First-principles data

TiMo2S3Se3 (space group Cm, #8) by r2SCAN+rVV10 (remark: doubtful: it includes the strain energy of another functional's geometry) → formation energy per atom -0.99 eV/atom
bismuth orthotantalate (BiTaO4) (space group P-1, #2), zirconium-on-tantalum substitution (Zr_Ta) (site 2 of 2), on 1 of 4 sublattice sites by GGA-PBEsol (remark: doubtful: the moment doesn't fit the electron count, so bands are partly filled on this k-mesh) → computed max. energy gap near EF 2.637 eV, computed energy gap between occupied and unoccupied states 0.000 eV; vs observed: undoped BiTaO4 (P-1): band gap = 2.77 eV (powder, UV-visible diffuse reflectance)
Zr10AlSnSb4 (space group I422, #97) by HSE06 hybrid DFT → electronic DOS in a window of about ±0.4 eV centered on the Fermi energy 0.538 states/eV per atom
Sc2ZrIn (100) (space group I-4m2, #119), 8.7 Å thin film by SCAN+rVV10 → electronic DOS in a window of about ±0.2 eV centered on the Fermi energy 1.351 states/eV per atom
ZnAl2SnN4 (space group Pm, #6) by r2SCAN meta-GGA → unit-cell edge length a 5.280 angstrom, cell length b 3.237 angstrom, cell parameter along the c axis 5.579 angstrom
Fe8Ga (110) (space group I4/mmm, #139), 6.0 Å thin film by r2SCAN meta-GGA → surface energy σ 2.67 J/m^2
Co2HfSi2 (space group I4/mmm), Sb substituting for Si, 1 in 10 by GGA-PBEsol → ΔE_sub 2.43 eV
Ba7Bi3O2 (space group I4/mmm, #139), neutral barium vacancy defect (Vac_Ba) (site 2 of 3), 24-atom cell, chemical potentials of the pure elements by r2SCAN+SOC (remark: doubtful: it includes the strain energy of another functional's geometry) → formation energy E_f 1.30 eV
magnesium fluorozirconate (MgZrF6) (space group Fm-3m, #225), vanadium-on-zirconium substitution, on 1 of 4 sublattice sites by GGA-PBEsol → total spin magnetic moment of the cell 1 μ_B, largest on-site spin moment 0.836 μ_B
RhFeNi2O6 (space group R3, #146), neutral nickel vacancy defect (Vac_Ni) (site 1 of 2), 40 atoms/cell by WC (remark: doubtful: the moment doesn't fit the electron count, so bands are partly filled on this k-mesh) → total spin magnetic moment of the cell 21.13 μ_B, largest on-site spin moment 3.470 μ_B
cupric selenate (CuSeO4) (space group C2/c, #15), tellurium-on-selenium substitution (Te_Se), on 1 of 6 sublattice sites by N12 → total spin magnetic moment of the cell 6 μ_B, largest on-site spin moment 0.568 μ_B
BaSi2 (space group P4332), N substituting for Si, 1 in 32 by HSE06 hybrid DFT (remark: doubtful) → computed max. energy gap near EF 0.300 eV; vs observed: undoped BaSi2 (Pnma): band gap = 1.24 eV (diffuse reflectance)
HP3-silicon(IV) sulfide, iron-on-silicon substitution (Fe_Si), on 1 of 8 sublattice sites by RS-DDH → computed max. energy gap near EF 1.483 eV, computed energy gap between occupied and unoccupied states 1.317 eV, total spin magnetic moment of the cell 4 μ_B, largest on-site spin moment 3.492 μ_B
CsRbAg2HfSe4 (space group P2) by TM → computed max. energy gap near EF 1.774 eV, computed energy gap between occupied and unoccupied states 1.774 eV
CsO3Br (space group R3m, #160), sulfur-on-bromine substitution (S_Br), on 1 of 9 sublattice sites by GGA-PBEsol → total spin magnetic moment of the cell 1 μ_B, largest on-site spin moment 0.137 μ_B
Cu4Zn3Al2 (10-10) (space group P-3m1, #164), 3.6 Å thin film by HSE06 hybrid DFT → electronic DOS in a window of about ±0.2 eV centered on the Fermi energy 0.336 states/eV per atom